InFeNAs in No. 156 by r²SCAN+rVV10 -> electronic density of states near the Fermi level (within about 0.2 eV) 0.478 states/eV per atom
HfW in No. 123 by WC -> electronic density of states near the Fermi level (within about 0.2 eV) 1.040 states/eV per atom, average v_F 4.764 10⁵ m/s
HfN in No. 194 by PW91 -> electronic density of states near the Fermi level (within about 0.2 eV) 0.259 states/eV per atom
Pt2ZnSn in No. 216, under an applied pressure of 8 GPa by DFT (PBEsol) -> electronic density of states near the Fermi level (within about 0.2 eV) 0.463 states/eV per atom, average v_F 7.295 10⁵ m/s
TiCoGa5 in No. 123, +1% strain applied along the [001] axis by DFT (PBEsol) -> electronic density of states near the Fermi level (within about 0.2 eV) 0.413 states/eV per atom
WTiSe2Te2 in No. 156 by DFT (PBE) -> electronic density of states near the Fermi level (within about 0.2 eV) 0.391 states/eV per atom
cubic perovskite SrCoO3 in No. 221, (001)-plane biaxial strain: -0.5% by DFT (PBEsol) -> electronic density of states near the Fermi level (within about 0.2 eV) 0.665 states/eV per atom, degree of spin polarisation around E_F -74.66 %, max. atomic spin moment m_s 1.767 μB, strain energy E_s 0.490 meV atom⁻¹, mean in-plane normal stress in the tension-positive convention -1.272 GPa; vs experimental value: SrCoO3 (cubic perovskite, Pm-3m): ordered moment = 2.5 μB (single crystal, for Co, high-pressure synthesis)
PbGe7 in No. 156 by DFT (PBEsol) -> electronic density of states near the Fermi level (within about 0.2 eV) 0.124 states/eV per atom
SnZrWSe6 in No. 156, under an applied pressure of 2 GPa by rev-vdW-DF2 -> electronic density of states near the Fermi level (within about 0.2 eV) 0.240 states/eV per atom
Ir2Co3 in Immm, -1.5% biaxial strain in the (001) plane by DFT (PBE) -> electronic density of states near the Fermi level (within about 0.2 eV) 1.286 states/eV per atom, degree of spin polarisation around E_F -25.66 %, max. atomic spin moment m_s 1.631 μB, strain energy E_s 8.529 meV atom⁻¹, mean in-plane normal stress in the tension-positive convention -7.202 GPa
beta-MoGe2 in I4/mmm by DFT (LDA) -> electronic density of states near the Fermi level (within about 0.2 eV) 0.251 states/eV per atom, average v_F 4.014 10⁵ m/s
L12 Cu3Pt by PBE+SOC -> electronic density of states near the Fermi level (within about 0.2 eV) 0.467 states/eV per atom
Nb2S3Se in No. 156, (0001)-plane biaxial strain: -1% by PBE+D3(BJ) -> electronic density of states near the Fermi level (within about 0.2 eV) 0.868 states/eV per atom, strain energy E_s 2.927 meV atom⁻¹, mean in-plane normal stress in the tension-positive convention -2.316 GPa
Fe4O3S3 in No. 155 by DFT (PBEsol) (remark: not the ground state) -> electronic density of states near the Fermi level (within about 0.2 eV) 0.863 states/eV per atom, degree of spin polarisation around E_F -7.77 %, max. atomic spin moment m_s 3.218 μB
ScTaInC in No. 186 by DFT (PBE) -> electronic density of states near the Fermi level (within about 0.2 eV) 0.278 states/eV per atom
A15 V3Pb, -0.8% strain applied along the [111] axis by LDA (VWN) -> electronic density of states near the Fermi level (within about 0.2 eV) 1.399 states/eV per atom
BiVSe4 in No. 8, under an applied pressure of 0.5 GPa by DFT (LDA) -> electronic density of states near the Fermi level (within about 0.2 eV) 0.567 states/eV per atom, max. atomic spin moment m_s 0.000 μB
MnCoNi6 in No. 166 by DFT (PBEsol) -> electronic density of states near the Fermi level (within about 0.2 eV) 1.358 states/eV per atom, degree of spin polarisation around E_F -37.24 %, max. atomic spin moment m_s 3.114 μB
PtHg3Se3Te in No. 123, cell parameters taken from PtPb3Se3Te by RPBE (remark: doubtful) -> electronic density of states near the Fermi level (within about 0.2 eV) 0.641 states/eV per atom
Sr2HfFeO6 in No. 225 by DFT (r2SCAN) (remark: doubtful) -> electronic density of states near the Fermi level (within about 0.2 eV) 0.401 states/eV per atom, degree of spin polarisation around E_F -100 %
Ag in No. 225 by DFT (r2SCAN) (remark: doubtful) -> electronic density of states near the Fermi level (within about 0.2 eV) 0.262 states/eV per atom
Sn3Ge4C in No. 156, (10-10)-plane biaxial strain: -0.75% by DFT (PBE) (remark: doubtful) -> electronic density of states near the Fermi level (within about 0.2 eV) 0.120 states/eV per atom
Fe3Pt in No. 123, cell parameters taken from Fe3Co by DFT (PBEsol) -> electronic density of states near the Fermi level (within about 0.2 eV) 1.145 states/eV per atom, average v_F 2.919 10⁵ m/s, degree of spin polarisation around E_F -37.45 %, max. atomic spin moment m_s 2.480 μB; vs experimental value: unstrained Fe3Pt (Pm-3m): ordered moment = 2.7 μB (for Fe)
AlCu in No. 166 by DFT (PBEsol) -> electronic density of states near the Fermi level (within about 0.2 eV) 0.327 states/eV per atom, average v_F 9.364 10⁵ m/s
TaMo2 in P-3m1 by DFT (LDA) -> electronic density of states near the Fermi level (within about 0.2 eV) 0.506 states/eV per atom, average v_F 7.709 10⁵ m/s
CsCl-type RuSi, (001)-plane biaxial strain: -1% by DFT (PBE) (remark: doubtful: the k-mesh, or the interpolation on it, may be too coarse) -> electronic density of states near the Fermi level (within about 0.2 eV) 0.134 states/eV per atom
MgNbOs2C4 in No. 99 by rSCAN -> electronic density of states near the Fermi level (within about 0.2 eV) 0.293 states/eV per atom
Ni2SiGe in No. 123 by DFT (PBE) -> electronic density of states near the Fermi level (within about 0.2 eV) 0.478 states/eV per atom
Zr2VRu3Si3 in Amm2, +1.5% uniaxial strain along [001] by DFT (PBEsol) -> electronic density of states near the Fermi level (within about 0.2 eV) 0.646 states/eV per atom, degree of spin polarisation around E_F 10.75 %, strain energy E_s 2.680 meV atom⁻¹, uniaxial stress (+ tensile, − compressive) 3.751 GPa
Li2NbOsO6 in No. 148 by DFT (PBEsol) -> electronic density of states near the Fermi level (within about 0.2 eV) 0.464 states/eV per atom, degree of spin polarisation around E_F 45.06 %
InTe2 in No. 164 by PW91 -> electronic density of states near the Fermi level (within about 0.2 eV) 0.603 states/eV per atom
Mo3Ir in No. 25 by DFT (PBE) -> electronic density of states near the Fermi level (within about 0.2 eV) 1.060 states/eV per atom